Calculated properties

Formula, Symmetry, System, Functional, Remark, Result, expt.
cubic MnNi₂Zn, #225, "(110) facet, 8.0 Å film", DFT-PBEsol, -, density of electronic states g(E) within roughly 0.2 eV on either side of the Fermi level 0.563 states/eV per atom; largest atomic spin magnetic moment 3.634 Bohr magnetons, -
wolframite-type MgMoO₄, #13, "Sc_Mg, 1 in 4", M05, -, calculated max. energy gap near E_F 2.907 eV; calculated highest occupied to lowest unoccupied eigenvalue gap 1.590 eV; total magnetization of the cell 1 Bohr magnetons; largest atomic spin magnetic moment 0.704 Bohr magnetons, "undoped MgMoO4 (C2/m): band gap 4.97 eV (single crystal, optical absorption edge)"
tetragonal Sn₃Ge₅S₂Se₄Te₂, #107, -, DFT-PBEsol, -, mean atomic volume 24 Å3/atom, -
Ni6Zn2N, Fm-3m, "(111) surface, 8.3 Å film", DFT-PBEsol, -, E_surf 2.0 J/m², -
rhombohedral Sc₂SeS, #160, -, PET-OMat-S (machine-learned potential), without LO-TO splitting, maximum zone-center phonon frequency (no LO-TO splitting) 337 cm-1, -
tetragonal RbMnP, #129, "v_Mn (q = 0), 24-atom cell", PBEsol+DMFT, -, maximum dynamically screened moment of a d shell in the paramagnetic state 2.746 Bohr magnetons; maximum equal-time d-shell moment 3.084 Bohr magnetons, -
InSiTe3, P-31m, "Sn substituting for In, 1 in 6", HSE06+D3(BJ), -, calculated highest occupied to lowest unoccupied eigenvalue gap 0.000 eV, -
MnCo5Ga2, I4/mmm, "(100) surface, 10.0 Å film", DFT-HSE06, -, total magnetic moment per atom 1.5 μB per atom, -